LAK predicts that ferroelectric LiNbO3 [R3c] has a mean atomic volume of 11 A^3/atom. Experimentally, LiNbO3 (R3c) has a volume of 10.62 Å³/atom (293 K, diffraction).
HSE06+D3 predicts that beta-iron disilicide has a ΔEf of -0.2 eV atom⁻¹. As measured, FeSi2 (Cmce) has a formation enthalpy of -19.4 kcal/mol (β-lebeauite, 298 K).
revTPSS predicts that perovskite barium zirconium sulfide has a mean atomic volume of 25 A^3/atom.
PBE predicts that scheelite-type gadolinium lithium fluoride has an a of 5.281 Å and a lattice parameter c of 11.058 Å.